Calculations on Os2ThP2 (space group P3221, no. 154) with HSE06 hybrid DFT yield a calculated least direct gap of 0.72 eV and a calculated band gap with spin-orbit coupling of 0.62 eV.

Calculations on TiV2MoO10 (space group P4/n) with HSE06 hybrid DFT yield a calculated least direct gap of 2.61 eV.

Calculations on MnMo2Ti2 (space group R-3m, no. 166) with r2SCAN meta-GGA yield a density of 7.52 g/cm³, an energy above competing phases of 45 meV/atom, a cohesive energy of 4.85 eV/atom and a states at Fermi level of 0.85 per eV per atom.

Calculations on InHg5Ca2 (space group Pmmn, no. 59) with r2SCAN meta-GGA yield a net moment of 0.00 μB per atom.

With r2SCAN+rVV10, we obtain for MgPbCaTe3 (space group P3m1, no. 156) a density of 5.88 g/cm³, an energy above competing phases of 40 meV/atom and a cohesive energy of 3.53 eV/atom.

With HSE06 hybrid DFT, we obtain for AgY2KO5 (space group P4/mbm, no. 127) a calculated band gap of 1.93 eV.

Calculations on stishovite (SiO2) (space group P42/mnm) with r2SCAN meta-GGA (remark: without LO-TO splitting) yield a top optical phonon of 956 cm⁻¹. When SiO2 (P42/mnm) is measured, the highest zone-centre phonon is 966.2 cm⁻¹ (Raman).

With r2SCAN+rVV10, we obtain for La2Zr2O7 (space group Fd-3m) a density of 6.06 g/cm³, an energy above competing phases of -59 meV/atom and a cohesive energy of 7.52 eV/atom. Experimentally, it has a density of 6.05 g/cm³ (pyrochlore, ceramic, theoretical X-ray density, XRD lattice constant).

With r2SCAN+rVV10, we obtain for RbPt3In5Ga (space group Pmmn) (remark: metallic, and in good metals electrons carry most of the heat) a Debye mean of the sound speeds of 1.50 km/s, a highest sound speed in any direction of 3.40 km/s, a lowest sound speed in any direction of 1.07 km/s, an acoustic impedance of a polycrystal of 24.4 MRayl and a least lattice thermal conductivity at 300 K by Cahill's model of 0.36 W/(m K).

With HSE06 hybrid DFT, we obtain for SnGeO3 (space group R-3) a calculated band gap of 2.81 eV.

With r2SCAN meta-GGA, we obtain for Pd29Tl7 (space group Pmm2) (remark: the magnetic order is undecided) a largest atomic moment of 0.12 μB, a magnetisation of 0.02 T, a size of the spin polarisation at Fermi level of 20 % and a lead of parallel spins over the best other order of 1 meV per magnetic atom.

Calculations on the (101) face of BeZn4Cu4Li6Si5S20 (space group I-4, no. 82) with r2SCAN meta-GGA yield a surface energy of 0.71 J/m².